Calculated properties

Si7C (space group Cm) was studied in DFT-PBEsol, where its near-Fermi-level density of states (DOS, window half-width ≈ 0.2 eV) equals 0.112 states/eV per atom.
Within PET-OMAD-S (machine-learned potential), Bi2O2S (space group I4/mmm) (remark: doubtful: the cell is unstable against strain in DFT) is found to have a C44 of 1.86 GPa.
Within DFT-PBEsol, B2 MgAg (space group Pm-3m) (ε_biax = -1.5% in the (111) plane) is found to have a lowest ω_opt(Γ) (< 0 if imaginary) of 206.2 cm-1.
Within DFT-PBEsol, KBSe2 (space group Cm) (external pressure of 5 GPa) is found to have a density ρ of 4.132 g cm⁻³, an average nearest-neighbor distance of 2.168 Å and an average K-site bond length (7 nearest neighbors) of 3.136 Å.
TiGe (space group F-43m) was studied in DFT (r2SCAN), where its volume per atom equals 24.7 Å3/atom.
calcite CaCO3 (space group R-3c) (at 2 GPa) was studied in DFT-PBEsol, where its volume per atom equals 11.9 Å3/atom. Experiment gives CaCO3 (R-3c) at ambient pressure a volume of 12.26 Å³/atom (diffraction).
TiSi (space group Cmmm) was studied in DFT (r2SCAN), where its volume per atom equals 14.4 Å3/atom.
Within DFT-PBE, LiTlSnSb2 (space group P-4m2) is found to have a near-Fermi-level density of states (DOS, window half-width ≈ 0.2 eV) of 0.303 states/eV per atom.
Within MACE-MPA-0 (machine-learned potential), MnP-type IrSi is found to have a volume per atom of 14.4 Å3/atom. Measurements on it find a volume of 13.99 Å³/atom (diffraction).
Ag2MnSnS4 (space group I-42m) was studied in DFT-PBE (remark: doubtful), where its near-Fermi-level density of states (DOS, window half-width ≈ 0.2 eV) equals 0.074 states/eV per atom and its spin polarization ratio near the Fermi energy equals 19.87 %.
h-BN (space group P6_3/mmc) (ε_biax = +3% in the (0001) plane) was studied in GFN1-xTB (tight binding), where its volume per atom equals 9.7 Å3/atom. In the lab, unstrained BN (P63/mmc) shows a volume of 9.04 Å³/atom (diffraction).
L12 Pd3Sn (space group Pm-3m) (keeping the Pd3Ga lattice) was studied in DFT-PBE (remark: doubtful), where its near-Fermi-level density of states (DOS, window half-width ≈ 0.2 eV) equals 0.212 states/eV per atom.
Within DFT-PBE, Mn2Pd (space group P-3m1) (remark: doubtful) is found to have a near-Fermi-level density of states (DOS, window half-width ≈ 0.2 eV) of 1.214 states/eV per atom and an average Fermi velocity of 3.005 10⁵ m/s.
CsCl-type CoAl was studied in DFT-PBEsol (remark: without LO-TO splitting), where its maximum zone-center phonon frequency (no LO-TO splitting) equals 342 cm-1.
Within DFT (r2SCAN), Hf4Si3Ge (space group P2/m) is found to have a calculated band gap of 0.00 eV.
PbHfO3 (space group I4/m) was studied in DFT-PBEsol, where its formation energy per atom equals -2.56 eV per atom.
GaAlAsSb (space group P3m1) (-1.5% biaxial strain in the (0001) plane) was studied in DFT-PBE, where its volume per atom equals 26.4 Å3/atom.
Within DFT (LDA), parascandolaite (KMgF3) is found to have a calculated lowest direct bandgap of 6.954 eV.
InGaAl2O6 (space group R3) was studied in DFT (LDA), where its effective mass of electrons equals 0.28 m₀.
Within DFT (r2SCAN), orthorhombic ZnSiN2 (uniaxially strained by +0.5% along [100]) is found to have a directionally averaged hole effective mass (harmonic mean) of 1.164 m₀, a strain-induced change in total energy of 0.239 meV per atom and a uniaxial stress (+ tensile, − compressive) of 1.615 GPa.
GaP was studied in DFT-PBE, where its volume per atom equals 20.9 Å3/atom. Experiment gives it a volume of 20.24 Å³/atom (diffraction).
Within DFT-PBEsol, HfC (space group P6_3mc) is found to have a density ρ of 11.14 g cm⁻³, an average nearest-neighbor distance of 2.174 Å, an a-axis lattice constant of 3.769 Å, a c of 9.233 Å and an average Hf-site bond length (4 nearest neighbors) of 2.201 Å. When HfC (cubic, Fm-3m) is measured, the density is 12.76 g/cm³ (theoretical density).
Within DFT-PBE, an isolated sheet of CrOI (remark: not the ground state) is found to have a conduction band minimum below the vacuum level of 4.54 eV.
Within DFT-PBEsol, Sc2InAlO6 (space group R3) (ε_biax = -2% in the (0001) plane) (remark: doubtful) is found to have a directionally averaged hole effective mass (harmonic mean) of 2.374 m₀.